Calculated properties

Within PBEsol, FeCoPtNi (No. 47) (under +1.5% shear between [010] and [100]) is found to have a magnetic moment of 1.40 μB per atom. When unstrained Fe0.25Co0.25Ni0.25Pt0.25 (alloy, Fm-3m) is measured, the saturation moment per atom is 1.464 μB (magnetization isotherm at 50 K).

Within r2SCAN, RbFeZrF₇ (No. 63) is found to have a magnetic moment of 0.40 μB per atom.

NaMn₃O₂F₆ (No. 14) was studied in PBE+U, where its magnetic moment equals 1.00 μB per atom.

Within LDA, Ag₂CoSn (No. 225) is found to have a magnetic moment of 0.25 μB per atom.

Fe6GaSn (P-6m2) was studied in r2SCAN, where its magnetic moment equals 1.84 μB per atom.

HfTaV₂S₈ (No. 10) was studied in PBE (remark: doubtful: the cells may be in different spin or electronic states, so their differences needn't come from the stated change), where its magnetic moment equals 0.19 μB per atom.

TiReS₂Se₂ (No. 187) (using the WReS₂Se₂ cell parameters) was studied in r2SCAN+rVV10, where its magnetic moment equals 0.10 μB per atom.

NiFe (No. 166) (-1% uniaxial deformation along [112̄0]) was studied in PBEsol, where its magnetic moment equals 1.53 μB per atom. When unstrained Fe0.5Ni0.5 (alloy, Fm-3m) is measured, the saturation moment per atom is 1.69 μB (experimental value quoted from Swartzendruber et al.).

Li₂NbOsO₆ (No. 146) (biaxially strained by -2.4% in the (0001) plane) was studied in WC, where its magnetic moment equals 0.21 μB per atom.

Mn₂Nb₄Si₅ (No. 72) was studied in PBE, where its magnetic moment equals 0.00 μB per atom.

Within PBE, MnPBr (No. 29) (ferromagnetic (001) planes stacked antiferromagnetically) is found to have a magnetic moment of 0.00 μB per atom.

Within PBEsol, GdIn (No. 221) is found to have a magnetic moment of 3.58 μB per atom.

Within PBEsol, Mg₃MnO₄ (No. 221) (biaxially strained by +1% in the (001) plane) is found to have a magnetic moment of 0.00 μB per atom.

Within PBEsol, Co2InSb (P21) is found to have a magnetic moment of 0.37 μB per atom.

Within PBE+U, YMn₂O₄ (No. 88) (remark: not the ground state) is found to have a magnetic moment of 1.00 μB per atom.

Within PBE+D2, GeMo₂SnTe₆ (No. 146) is found to have a magnetic moment of 0.42 μB per atom.

Within r2SCAN, TlFeSi₂O₆ (No. 21) is found to have a magnetic moment of 0.00 μB per atom.

MnPt (No. 123) (biaxially strained by +1% in the (001) plane) was studied in PBE, where its magnetic moment equals 0.00 μB per atom.

Within r2SCAN, BaBe₂FeO₄ (No. 190) is found to have a magnetic moment of 0.50 μB per atom.

Ba₃Mo₂MnO₉ (No. 194) was studied in r2SCAN, where its magnetic moment equals 0.33 μB per atom.

TiTa8AlC6 (P-6m2) (+1.2% biaxial strain in the (0001) plane) was studied in PBEsol, where its magnetic moment equals 0.02 μB per atom.

Within LDA, LaCrGe₃ (No. 194) (biaxially strained by +1.5% in the (101̄0) plane) is found to have a magnetic moment of 0.24 μB per atom. As measured, unstrained LaCrGe3 (hexagonal, P63/mmc) has a saturation moment per atom of 0.24 μB (magnetization).

Within PBE, FePt2Co (Pmmm) is found to have a magnetic moment of 1.40 μB per atom.

MgHg₂CoO₄ (No. 8) was studied in PBEsol, where its magnetic moment equals 0.00 μB per atom.

Within PBE, La₅Ni₆In₁₁ (No. 65) is found to have a magnetic moment of 0.00 μB per atom.

BaCuF₄ (No. 36) was studied in PBE, where its magnetic moment equals 0.17 μB per atom.

TaNbMn4 (F-43m) was studied in LDA (remark: doubtful), where its magnetic moment equals 0.00 μB per atom.

RuAg (No. 65) was studied in r2SCAN (remark: doubtful), where its magnetic moment equals 0.67 μB per atom.

Within PBE+D3(BJ), SbVSe₄ (No. 187) (biaxially strained by +2% in the (0001) plane) is found to have a magnetic moment of 0.16 μB per atom.

VReS₃Se (No. 156) (using the WReS₃Se cell parameters) was studied in PBE+D3(BJ), where its magnetic moment equals 0.18 μB per atom.

Mo₄AlS₈ (No. 216) (at 4.5 GPa) was studied in AM05 (remark: doubtful: the smearing may have much effect on the result), where its magnetic moment equals 0.00 μB per atom.

Within PBE, alpha′-NaV₂O₅ (at 3 GPa) is found to have a magnetic moment of 0.12 μB per atom.